Simulation summary

| compound | symmetry | functional | remark | result | experimental value |
|---|---|---|---|---|---|
| Th2NiPt | Amm2 | r²SCAN | - | B0 114 GPa | - |
| K2MnPF | P4/nmm | r²SCAN | - | enthalpy of formation -1.6 eV per atom | - |
| cubic Laves phase ScNi2 | - | PBE | - | enthalpy of formation -0.5 eV per atom | formation enthalpy -0.446 eV per atom (give or take 0.024, by direct synthesis calorimetry) |
| YTiSi | P4/nmm | PBE | - | ρ_calc 4.43 g/cc; formation energy ΔEcp relative to the most competing phases -8 meV atom⁻¹; atomisation energy per atom 5.36 eV per atom; total density of states (TDOS) at EF 0.84 per eV per atom | - |
| Sr2BiScO6 | P21/c | r²SCAN | - | enthalpy of formation -2.7 eV per atom | - |
| cerium phosphate (CePO4) | Cmcm | r²SCAN+U | - | cell volume per atom 14 Å3/atom | CePO4 (P21/c): volume 12.37 Å³/atom (diffraction) |
| Tl4HgTe2Se | Iba2 | r²SCAN+rVV10 | - | magnetic moment per atom 0.0 μB per atom | - |
| lithium hexahydridoplatinate(IV) (Li2PtH6) | Fm-3m | r²SCAN | - | magnetic moment per atom 0.0 μB per atom | - |
| monoclinic Gd2O3 | C2/m | r²SCAN+rVV10 | - | cell volume per atom 14 Å3/atom | Gd2O3 (Ia-3): volume 15.70 Å³/atom (diffraction) |
| SmZnBi3 | Pm-3m | r²SCAN+rVV10 | 4f levels left out | computed E_gap 0.0 eV | - |
| Co3VSe4 | R3m | r²SCAN | - | enthalpy of formation -0.5 eV per atom | - |
| K3NbH6 | P21/c | r²SCAN | - | enthalpy of formation -0.2 eV per atom | - |